crystal  symmetry  case  theory  remark  result  observed
barium calcium nitride (BaCaN4)  C2, #5  biaxially strained by -3% in the (001) plane  GGA-PBEsol  -  volume 15 Å³/atom  -
rubidium mercury fluoride (Rb2HgF6)  Fm-3m, #225  -  HSE  doubtful: a missing or small moment may come from starting with too little spin, or none  density of states within about 0.2 eV of the Fermi level 0.950 states/eV per atom  -
Cd2Sn2S3Se  R3m, #160  -  TPSSh  -  calculated smallest direct gap 0.564 eV  -
SrAg5  P6/mmm  -  HISS  -  calculated band gap 0.0 eV  -
Cu2GaScS4  I-42m  -  MACE-MPA-0 (machine-learned potential)  -  elastic constant C44 25.65 GPa; Poisson's ratio (Hill average) 0.371  -
zirconium oxide (ZrO2)  P4_2/nmc, #137  -  RPA@r2SCAN  -  formation energy -3.7 eV/atom  ZrO2 (phase not stated): formation enthalpy = -1100.6 kJ/mol (298 K)
HfZrTi2Ge2Si6  C2, #5  -  GGA-PBEsol  -  volume 15 Å³/atom  -
Cu2InGaSe4  I-4  -  HSE  -  calculated band gap 1.1 eV  -
yuanjiangite (AuSn)  -  -  r²SCAN  without LO-TO splitting  highest zone-center phonon 156 cm-1  -
C15 LaPt2  Fd-3m  -  r2SCAN+rVV10  -  volume 20 Å³/atom  volume = 19.63 Å³/atom (diffraction)
La2Cu4Zn3Hg  C222  -  r²SCAN  -  density of states within about 0.4 eV of the Fermi level 0.602 states/eV per atom; shear modulus (Hill average) 14.45 GPa; Young's modulus (Hill average) 40.93 GPa; highest zone-centre vibration of the computed cell 204.3 cm⁻¹; Poisson's ratio (Hill average) 0.417; longitudinal speed of sound in a polycrystal 3.515 km/s  -
Zr2NbIn  P4/mmm  -  MACE-MPA-0 (machine-learned potential)  -  elastic constant C44 59.93 GPa; Poisson's ratio (Hill average) 0.331; longitudinal speed of sound in a polycrystal 4.495 km/s; transverse speed of sound in a polycrystal 2.259 km/s; elastic Debye temperature 271.4 K  -